Computed values

HSE06 run on Mn4Ce4Si3Ge (I4mm) finished: calculated bandgap = 0.00 eV
PET-MAD-S 1.6 (machine-learned potential) run on Al2Ag2STeSe2 (C2) finished: volume = 25.1 Å³ per atom
PET-OMAD-S (machine-learned potential) run on RuMoNb2 (Fm-3m) (remark: without LO-TO splitting) finished: highest Γ-point phonon frequency = 229 cm-1
HSE06 run on Al2GaBSb4 (R3m) (remark: doubtful: it includes the strain energy of another functional's geometry) finished: ΔHf = 0.02 eV/atom
r²SCAN run on Ba2LaRuO6 (R-3) (remark: not the ground state; without LO-TO splitting) finished: highest Γ-point phonon frequency = 740 cm-1
vdW-DF run on thortveitite-type indium digermanate, (001) in-plane biaxial strain of +0.5% finished: volume = 14.2 Å³ per atom; vs experiment: unstrained In2Ge2O7 (C2/m): volume 12.73 Å³/atom (300 K, diffraction)
SevenNet-l3i5 (machine-learned potential) run on ordered Ag2Sn0.75Ge0.25 (P1) finished: ΔHf = 0.04 eV/atom
r²SCAN run on In2BP3 (I-4m2), (001) in-plane biaxial strain of -1.5% finished: calculated Eg^dir = 0.618 eV